[HLE16] HBiSe2O6 (space group Cmc21) (remark: doubtful): conduction-band effective mass = 1.18 m_e
[PBEsol] MnGa₂O₄ (manganese gallium oxide) (space group C2/m), (110) facet, 5.7 Å film (remark: not the ground state): IP = 4.24 eV
[SevenNet-l3i5 (machine-learned potential)] beta-distrontium silicate (space group P2₁/c), H replacing O (site 3 of 4), 1 in 16: energy of substitution = 5.54 eV
[PBEsol] Pd₄Ti (space group I4/m), neutral antisite Ti on the Pd sublattice, 30-atom cell: DOS within ~0.4 eV of E_F = 0.830 states/eV per atom
[HSE06] Sn₈Rh₄La₃Ca (space group Cm): atomic volume = 23.2 Å3/atom
[r2SCAN] Ni₂La₂O₅ (space group C2/c): unit-cell parameter a = 7.826 Å, cell parameter along the b axis = 7.758 Å, unit cell dimension c = 7.489 Å
[SCAN] Sn₃Si₄ (space group C2/m), neutral Sn vacancy defect (site 3 of 3), 42-atom cell: DOS within ~0.4 eV of E_F = 0.142 states/eV per atom
[HSE06] ordered Ba₀.₅Sr₀.₅Mg₂ (space group F4̄3m): DOS within ~0.4 eV of E_F = 0.716 states/eV per atom
[r2SCAN] SnRuCe (space group C2/m): unit-cell parameter a = 11.83 Å, cell parameter along the b axis = 4.827 Å, unit cell dimension c = 5.002 Å, mass density = 8.707 g/cm³, average nearest-neighbor distance = 2.412 Å, conventional unit-cell parameter β = 106.0 °; vs lab value: a = 11.566, b = 4.748, c = 15.229 Å (monoclinic, tripled CeCoAl-type superstructure, single crystal, 120 K, single-crystal X-ray diffraction, on the paper's own axes)
[r²SCAN+SOC] NbTaHf (space group P3m1): DOS within ~0.2 eV of E_F = 1.265 states/eV per atom, Fermi-surface average of v_F = 3.088 10⁵ m/s
[r²SCAN+SOC] Zn₃Rh₂IrZr₃ (101̄0) (space group P6̄2m), 18.8 Å film: work function = 3.88 eV
[PBEsol] HgKS (space group C2/m): conduction-band effective mass = 0.34 m_e
[PBEsol] Ru₂MgGe₂ (space group I4/mmm), Ag replacing Ru, 1 in 10: DOS within ~0.4 eV of E_F = 0.412 states/eV per atom
[r2SCAN] zircon-type ScVO4 (space group I41/amd), Re substituting for Sc, 1 in 6 (remark: doubtful: differences from other cells or methods may come from unequal k-meshes, smearings or other settings): maximum atom-resolved spin moment = 1.348 μB
[r²SCAN+D3(BJ)-ATM] Ba₄SbTe₂Cl (space group I4/mmm): hole eff. mass (directional harmonic avg.) = 0.396 m_e
[HSE03] AgAu₂RhSc₄ (112̄0) (space group R3̄m), 7.1 Å film (remark: doubtful: it includes the strain energy of another functional's geometry): surface energy γ = 1.19 J/m²
[AM05] Ti₄Pb₃SrO₁₂ (space group Amm2), neutral O self-interstitial, 40-atom cell: calculated largest eigenvalue gap in the neighborhood of the Fermi level = 1.851 eV, calculated energy gap between occupied and unoccupied states = 1.851 eV
[r2SCAN] HfV3C4 (space group R-3m), (11-20) surface, 7.5 Å film: work function = 3.81 eV
[r2SCAN] W2Mo3Se10, Ta substituting for Mo (site 3 of 3) in a sheet, 16.7% Ta: work function = 5.49 eV
[EAM (force field)] AlAu₈Pd₂ (space group C2/m) (remark: without LO-TO splitting): highest Γ-point phonon frequency = 218 cm^-1
[r2SCAN] Ti2FeIr2CuAl2 (space group P-4m2), neutral Fe-on-Al antisite, 32-atom cell: DOS within ~0.4 eV of E_F = 0.502 states/eV per atom, spin polarisation of the electronic states near the Fermi level = 14.27 %, total spin magnetic moment of the cell = 7.456 μB, maximum atom-resolved spin moment = 3.267 μB
[SCAN+rVV10] AlBP₂ (100) (space group Pmn2₁), 15.5 Å film (remark: doubtful: it includes the strain energy of another functional's geometry): surface energy γ = 0.67 J/m²
[HSE06] ordered Mg₀.₅Cd₀.₅Se₀.₅Te₀.₅ (space group Cc): ΔH_f = -0.95 eV per atom
[r²SCAN+rVV10] stannite ZnCu₂SiTe₄, Co replacing Zn, 1 in 4: total spin magnetic moment of the cell = 3 μB, maximum atom-resolved spin moment = 2.262 μB